{"compound": "tetragonal Sr2ZrHfO6", "space_group": "No. 99", "method": "DFT (PBE)", "energy of formation [eV per atom]": -3.27}
{"compound": "CdHgSTe", "space_group": "P3m1", "system": "+2% biaxial strain in the (0001) plane, other dimensions held", "method": "PET-OMat-S (machine-learned potential)", "energy relative to the unstrained cell [meV/atom]": 6.428, "mean in-plane stress, positive in tension [GPa]": 1.563}
{"compound": "cubic MgNb3", "space_group": "No. 225", "method": "DFT (PBEsol)", "density of states within about 0.2 eV of the Fermi level [states/eV per atom]": 1.118, "energy relative to the Pm-3n structure [meV/atom]": 21.29}
{"compound": "tetragonal EuAl4", "space_group": "No. 139", "method": "PET-OMat-S (machine-learned potential)", "volume [Å³ per atom]": 21.3}
{"compound": "trigonal W4S7Se", "space_group": "No. 156", "system": "+1.6% uniaxial strain along [1-100]", "method": "PET-OMat-S+D3(BJ) (machine-learned potential)", "volume [Å³ per atom]": 18.1}
{"compound": "beta-SiC", "method": "DFT-LDA", "volume [Å³ per atom]": 10.1, "observed": "volume 10.35 Å³/atom (diffraction)"}
{"compound": "MgCdSe2", "space_group": "P3m1", "method": "HSE06@PBE", "calculated smallest direct gap [eV]": 2.110}
{"compound": "CoRhS2Br2", "system": "sheet, on the lattice of CoCrS2Br2", "method": "DFT-LDA", "calculated band gap [eV]": 0.00}
{"compound": "orthorhombic SBr", "space_group": "No. 41", "method": "rev-vdW-DF2", "volume [Å³ per atom]": 27.9, "observed": "volume 30.02 Å³/atom (diffraction)"}
{"compound": "TiO2", "space_group": "Pbcn", "system": "on the lattice of GeO2", "method": "r2SCANh", "calculated smallest direct gap [eV]": 3.967, "observed": "unstrained TiO2 (anatase, I41/amd): smallest direct gap 3.5 eV"}
{"compound": "tetragonal AlSb", "space_group": "No. 123", "method": "DFT (PBE)", "density of states within about 0.2 eV of the Fermi level [states/eV per atom]": 0.544, "mean Fermi velocity [10⁵ m/s]": 12.62}
{"compound": "4Hb-TaS2", "space_group": "P63/mmc", "method": "PBE+D3(BJ)", "density [g/cm³]": 7.379, "mean distance to the nearest neighbour [Å]": 2.465, "lattice constant a [Å]": 3.316, "lattice constant c [Å]": 23.16, "mean distance from the S site to its 3 nearest neighbours [Å]": 2.465, "observed": "a = 3.332, c = 23.62 Å (4Hb); TaS2 (hexagonal, P63/mmc): density 6.86 g/cm³"}